DFT results

According to HISS, H5 Rb2 Y1 (space group #107) has a volume per atom of 33 Å³/atom.
At the HSE06 level, Y3HfCu2 (space group P4/mmm) shows a volume per atom of 23 Å³/atom.
Measurements on unstrained P (Cmce) find a volume of 19.03 Å³/atom (293 K, diffraction). According to r2SCAN+D3(BJ), P (space group #10) (uniaxially strained by +0.5% along [010]) has a volume per atom of 20 Å³/atom.
According to HSE06, Al1 Ba2 O6 Ta1 (space group #123) has a volume per atom of 13 Å³/atom.
At the r2SCAN level, Ag1 Li1 Zn2 (space group #225) shows a volume per atom of 15 Å³/atom.
According to PBEsol+SOC, Fr1 H1 O1 (space group #36) has a volume per atom of 19 Å³/atom.
Experimentally, Ni1 Se1 (P63/mmc) has a volume of 15.55 Å³/atom (diffraction). According to HISS, Ni1 Se1 (space group #131) has a volume per atom of 19 Å³/atom.
At the HSE06 level, Al1 Hf1 Ni6 (space group #187) shows a volume per atom of 12 Å³/atom.
At the PET-OMAD-S (machine-learned potential) level, H6 K1 Rh1 Sr1 (space group #216) ((110)-plane biaxial strain: +3%) shows a volume per atom of 13 Å³/atom.
According to PET-MAD-S 1.6 (machine-learned potential), Ge1 Pb5 Sn2 (space group #6) has a volume per atom of 38 Å³/atom.
At the HSE06 level, Cd4 O5 Zn1 (space group #79) shows a volume per atom of 12 Å³/atom.
At the r2SCAN+D3(BJ)+SOC level, Al4 Pt1 Rh3 (space group #47) (P = 6 GPa) shows a volume per atom of 13 Å³/atom.
At the r2SCAN level, HgInPSe (space group R3m) shows a volume per atom of 27 Å³/atom.
Experiment gives unstrained Al4 C1 O4 (Cmc21) a volume of 12.46 Å³/atom (diffraction). At the PET-MAD-S 1.6 (machine-learned potential) level, Al4 C1 O4 (space group #36) (uniaxially strained by +2% along [010]) shows a volume per atom of 12 Å³/atom.
According to r2SCAN, Fe1 Mo8 W1 (space group #2) (remark: not the ground state) has a volume per atom of 15 Å³/atom.
At the LDA level, Cs3 Rb1 Te2 (space group #115) ((001)-plane biaxial strain: +0.75%) shows a volume per atom of 53 Å³/atom.
At the HSE06 level, B2 Ir2 Lu1 N1 (space group #139) shows a volume per atom of 12 Å³/atom.
At the AM05 level, Ag1 La1 Pt2 Tl2 (space group #66) shows a volume per atom of 22 Å³/atom.
At the r2SCAN+D3(BJ) level, O4 Rb2 Te1 (space group #139) shows a volume per atom of 16 Å³/atom.
At the PBEsol level, Co3 Ni1 Pd2 Pt6 (space group #2) shows a volume per atom of 14 Å³/atom.
At the PBEsol level, Ti2CuPd5 (space group I4/mmm) (-2.4% biaxial strain in the (001) plane) shows a volume per atom of 14 Å³/atom.
At the optB88-vdW level, Cu1 Mo1 Nb1 Ti1 (space group #216) ((001)-plane biaxial strain: +1%) shows a volume per atom of 16 Å³/atom.
According to PET-OMat-S (machine-learned potential), BaCaN4 (space group C2) (-1% biaxial strain in the (001) plane) has a volume per atom of 16 Å³/atom.
According to r2SCAN+SOC, Al3 Rh1 S6 (space group #148) (uniaxially strained by +0.8% along [0001]) has a volume per atom of 18 Å³/atom.
At the PBEsol level, Be1 Te1 (space group #216) (uniaxially strained by +0.5% along [001]) shows a volume per atom of 22 Å³/atom.
According to HSE06, HfTiGe4 (space group Amm2) (-1.2% biaxial strain in the (001) plane) has a volume per atom of 17 Å³/atom.
According to HISS, C1 Ge4 Si1 (space group #156) (P = 6 GPa) has a volume per atom of 17 Å³/atom.
Experimentally, Si3N4 (P63/m) has a volume of 10.42 Å³/atom (diffraction). At the PBE0 level, γ-Si3N4 (space group #227) shows a volume per atom of 8 Å³/atom.
At the r2SCAN level, Be1 Se1 Te4 Zn4 (space group #44) ((001)-plane biaxial strain: +1.5%) shows a volume per atom of 26 Å³/atom.
At the HSE06+D3(BJ) level, Zr2SSe2Te (space group P3m1) shows a volume per atom of 25 Å³/atom.
At the LDA level, As8 Ge7 Se8 Sn1 (space group #3) shows a volume per atom of 24 Å³/atom.
At the PBEsol level, Sc2HfN2 (space group Immm) shows a volume per atom of 14 Å³/atom.